First-principles data

In experiments on unstrained PbSe0.5Te0.5 (alloy, Fm-3m), the band gap is 0.3 eV (300 K, optical gap). According to HISS, ordered PbSe₀.₅Te₀.₅ (space group P4/nmm, No. 129) (+2.4% (001) biaxial strain, out-of-plane dimension fixed) has a calculated smallest direct gap of 1.040 eV and a mean in-plane stress, positive in tension of 2.712 GPa. At the HISS level, Mg2Sc2N2SO (space group I4/mmm) shows a volume of 12.2 Å³ per atom. At the PET-MAD-S 1.6 (machine-learned potential) level, V₄GaSnC₂ (space group P6̄m2, No. 187) (remark: without LO-TO splitting) shows a highest zone-center phonon of 658 cm⁻¹. Experimentally, unstrained ZrS (P-6m2) has a = 3.446, c = 3.445 Å (powder). According to DFT-r2SCAN, WC-type ZrS (space group P-6m2) (-1% biaxial strain in the (10-10) plane) has a lattice constant c of 3.427 Å, a density of 5.785 g/cm³, a mean distance to the nearest neighbour of 2.626 Å, a shortest distance from S to its first shell of neighbours of 2.626 Å, a longest distance from S to its first shell of neighbours of 2.635 Å and a strain normal to the (10-10) plane of 0.851 %. According to r²SCAN+rVV10, fluorite-type Al₂Cu (space group Fm3̄m, No. 225) has a density of states within about 0.2 eV of the Fermi level of 0.269 states/eV per atom and a mean Fermi velocity of 11.82 10⁵ m/s. According to DFT-PBEsol, MgZnHfO₄ (space group Cm, No. 8) has a mean electronic relative permittivity of 3.820 and a long-wavelength refractive index (mean over directions) of 1.954. According to r²SCAN+SOC, TaIr₂ (space group Cmcm, No. 63) has a density of states within about 0.2 eV of the Fermi level of 0.653 states/eV per atom. According to DFT-r2SCAN, post-perovskite MgGeO3 (space group Cmcm) (-1% biaxial strain in the (100) plane) has a longest distance from O to its first shell of neighbours of 2.025 Å and a strain normal to the (100) plane of 0.246 %. According to DFT-PBEsol, CsRb3Ni2O4 (space group Amm2) has a lowest optical phonon at the zone centre (negative if imaginary) of 44.94 cm⁻¹. At the PET-OMat-S (machine-learned potential) level, IrPt3Rh4 (space group R-3m) (at 3 GPa) (remark: without LO-TO splitting) shows a highest zone-center phonon of 228 cm⁻¹. According to MACE-MPA-0+D3(BJ) (machine-learned potential), ordered In₀.₆Ga₀.₄P₀.₄Sb₀.₆ (space group R3m, No. 160) has a lowest optical phonon at the zone centre (negative if imaginary) of 22.29 cm⁻¹. According to DFT-PBEsol, Cu2CrScO4 (space group C2/m) has a formation energy of -1.89 eV per atom.